DFT results

| crystal | space group | case | theory | remark | volume [Å³ per atom] | experimental value |
|---|---|---|---|---|---|---|
| Au2Pd6V | C2/m | - | DFT-HSE06 | doubtful | 15.5 | - |
| Al2GaCo | Cmcm | under biaxial strain of -3% in the (010) plane | r2SCAN+rVV10 | - | 13.2 | - |
| LiH3O2 | C2/m | -1.5% biaxial strain in the (001) plane | HSE06+D3 | - | 7.2 | unstrained LiH3O2 (C2/m): volume 7.59 Å³/atom (diffraction) |
| Ni7PdPtFe3 | Fmmm | Fmmm ordered phase, 80% dissimilar pairs | DFT-r2SCAN | - | 11.7 | - |
| K2PbCl4 | C2/m | - | PET-OMat-S (machine-learned potential) | - | 33.0 | - |
| ZrScMg | I4mm | - | DFT-PBEsol | - | 22.6 | - |
| Al5Pt2Ti | I4/mmm | uniaxial strain ∥ [100]: -1.2% | EAM (force field) | - | 15.9 | - |
| Ga2In2PSb3 | P3m1 | pressure: 2 GPa | DFT-PBEsol | - | 28.3 | - |
| PbN3Br | P21/m | - | DFT-HSE06 | - | 18.7 | - |
| GaAlIn2S4 | C2 | pressure: 2 GPa | PET-OMat-S (machine-learned potential) | - | 23.3 | - |
| In2GaB2N5 | R3m | - | DFT-r2SCAN | - | 10.8 | - |
| NiO | Fm-3m | - | DFT (LDA) | not the ground state; doubtful | 8.3 | volume 9.08 Å³/atom (diffraction) |
| ZrCuP2 | P4/nmm | pressure: 6 GPa | DFT-HSE06 | - | 14.4 | - |
| Cd2Zn2S2SeTe | Aem2 | - | GAM | - | 27.3 | - |
| InAlB2P4 | P3m1 | - | DFT-PBEsol | - | 16.7 | - |
| CaSrNaKI6 | R3 | uniaxial strain ∥ [11-20]: +1% | DFT-PBEsol | - | 42.5 | - |